Calculated properties

r2SCAN+rVV10 run on MnIBr [P222_1, orthorhombic] finished: ΔEf = -0.95 eV/atom
r2SCAN meta-GGA run on neodymium nickel arsenide (NdNi2As2) [Pnma, orthorhombic], without spin polarization finished: ΔEf = -0.91 eV/atom
r2SCAN meta-GGA run on Pb2S2O7 [Pm, monoclinic] finished: ΔEf = -1.47 eV/atom
r2SCAN meta-GGA run on Ta3Zr4C3N5 [Cm, monoclinic] finished: ΔEf = -1.35 eV/atom
r2SCAN meta-GGA run on calcium protactinium germanide (CaPaGe3) [Immm, orthorhombic] finished: ΔEf = -0.59 eV/atom
r2SCAN+rVV10 run on K3Ir4Ge4 [I-43m] finished: ΔEf = -0.23 eV/atom
r2SCAN meta-GGA run on tetragonal lead(II) titanate finished: ΔEf = -2.54 eV/atom; vs expt.: formation enthalpy = -286.5 kcal/mol (distorted CaTiO3 type, 298 K)
r2SCAN meta-GGA run on yttrium zirconium silicide (YZr4Si3) [Amm2, orthorhombic], without spin polarization finished: ΔEf = -0.82 eV/atom
r2SCAN meta-GGA run on K2ZrF6 [Pmn21] finished: ΔEf = -3.67 eV/atom
vdW-DF-cx run on SrNI [C2/m, monoclinic] finished: ΔEf = -1.12 eV/atom
r2SCAN meta-GGA run on Tb-Cu-Ga compound Tb2Cu7Ga3 [P2/m, monoclinic] finished: ΔEf = -0.38 eV/atom
r2SCAN meta-GGA run on L10 IrTi finished: ΔEf = -0.93 eV/atom
r2SCAN meta-GGA run on Ca4GeSbF [I4mm, tetragonal] finished: ΔEf = -1.63 eV/atom
r2SCAN meta-GGA run on tantalum molybdenum nitride (TaMoN) [P4/nmm, tetragonal] finished: ΔEf = -0.89 eV/atom
r2SCAN+rVV10 run on cesium copper gold sulfide (CsCu2AuS2) [C2/m, monoclinic] finished: ΔEf = -0.58 eV/atom
DFT (PBE) run on cesium platinum silicide (CsPt2Si) [R-3m, rhombohedral] finished: ΔEf = -0.39 eV/atom
r2SCAN meta-GGA run on Sc-Co-Ni compound ScCoNi [Imma, orthorhombic] finished: ΔEf = -0.35 eV/atom
r2SCAN meta-GGA run on Pr-Sc-Pt compound PrScPt [I4/mmm, tetragonal], without spin polarization finished: ΔEf = -0.95 eV/atom
r2SCAN meta-GGA run on MgSc3W6N12 [P312] finished: ΔEf = -1.21 eV/atom
r2SCAN meta-GGA run on zirconium palladium phosphide (ZrPdP) [Pnma, orthorhombic] finished: ΔEf = -1.16 eV/atom
r2SCAN meta-GGA run on MgAu2S2 [P41212] finished: ΔEf = -0.72 eV/atom
r2SCAN meta-GGA run on Rh-Cu-Be compound RhCu2Be2 [P4/mmm, tetragonal] finished: ΔEf = -0.32 eV/atom
optB86b-vdW run on 2H-gallium monosulfide finished: ΔEf = -0.68 eV/atom; vs expt.: formation enthalpy = -196 kJ/mol
r2SCAN meta-GGA run on LaClF2 [Cmcm, orthorhombic] finished: ΔEf = -3.92 eV/atom
r2SCAN+U run on O3-type sodium chromium oxide finished: ΔEf = -2.27 eV/atom; vs expt.: formation enthalpy = -876.5 kJ/mol (298 K, Kubaschewski's thermochemical tables)
r2SCAN meta-GGA run on PdGe2Te2Se2 [R-3m, rhombohedral] finished: ΔEf = -0.23 eV/atom
r2SCAN+rVV10 run on ZrGeTe [P4/nmm] finished: ΔEf = -0.92 eV/atom
DFT (PBE) run on BaLaAu2 [Fm-3m] finished: ΔEf = -0.67 eV/atom
r2SCAN meta-GGA run on potassium calcium bromide (KCaBr3) [Cmcm, orthorhombic] finished: ΔEf = -2.21 eV/atom
r2SCAN+rVV10 run on MnICl [Pmmn, orthorhombic] finished: ΔEf = -0.97 eV/atom
r2SCAN meta-GGA run on K-Ca-Bi compound KCaBi [Pnma, orthorhombic] finished: ΔEf = -0.88 eV/atom
r2SCAN+D4 run on tetragonal bismuth(III) oxychloride [P4/nmm, tetragonal] finished: ΔEf = -1.48 eV/atom; vs expt.: formation enthalpy = -366.9 kJ/mol (tetragonal, 298 K)